Simulation summary

| Compound | Space group | System | Theory | Remark | Longitudinal speed of sound in a polycrystal [km/s] | Transverse speed of sound in a polycrystal [km/s] | Elastic Debye temperature [K] | measured |
|---|---|---|---|---|---|---|---|---|
| FeRu7 | Fm-3m | - | MACE-MPA-0 (machine-learned potential) | - | 6.702 | 3.912 | 539.3 | - |
| Mn5Co6Ga | Cmmm, No. 65 | - | r2SCAN | - | 6.536 | 3.772 | 553.6 | - |
| simple cubic Sb | - | - | PET-OMAD-S (machine-learned potential) | - | 3.818 | 2.089 | 226.6 | Sb (R-3m): longitudinal speed of sound = 3.4 km/s, transverse speed of sound = 1.73 km/s (293 K); Sb (rhombohedral, R-3m): Debye temperature = 211 K |
| Pd3Si | Pm-3m, No. 221 | - | MACE-MPA-0 (machine-learned potential) | - | 5.338 | 2.708 | 370.1 | - |
| Ba2CaMnO6 | Fm-3m | - | CHGNet 0.3.0 (machine-learned potential) | - | 5.327 | 2.691 | 363.6 | - |
| SnSe2 | Pbca, No. 61 | - | BEEF-vdW | doubtful | 2.990 | 1.229 | 131.5 | SnSe2 (1T, CdI2-type, P-3m1): Debye temperature = 180 K (powder, calorimetric, low-temperature heat capacity) |
| MgZrCoIn | F-43m | on the lattice of MgZrIrIn | r2SCAN | - | 2.816 | 2.435 | 288.8 | - |
| InMn4NiSe8 | F-43m, No. 216 | - | PET-OMat-S (machine-learned potential) | - | 3.932 | 1.939 | 231.8 | - |
| Ru4Co2PtNi | Amm2, No. 38 | - | r2SCAN | - | 5.816 | 3.112 | 441.8 | - |
| Pb2HfNbO6 | Fm-3m, No. 225 | - | SevenNet-l3i5 (machine-learned potential) | - | 5.105 | 2.519 | 348.2 | - |
| Zr4P | Pm-3m, No. 221 | - | PET-OMat-S (machine-learned potential) | - | 5.313 | 2.748 | 318.7 | - |
| MgMnIrPt | F-43m | - | MACE-MPA-0 (machine-learned potential) | not the ground state | 4.208 | 1.898 | 259.4 | - |
| NbCo4Al | F-43m, No. 216 | - | PET-OMat-S (machine-learned potential) | - | 6.090 | 2.967 | 431.2 | - |
| Ti2MoPt | P4/mmm, No. 123 | - | r2SCAN | - | 5.081 | 2.251 | 302.8 | - |
| Ti3Ir | P4/mmm, No. 123 | - | GAM | - | 5.432 | 3.002 | 398.4 | Ti3Ir (Pm-3n): Debye temperature = 238 K (calorimetric, specific heat) |
| KPbTa2O6 | Fm-3m, No. 225 | - | MACE-MPA-0 (machine-learned potential) | - | 5.625 | 3.040 | 425.1 | - |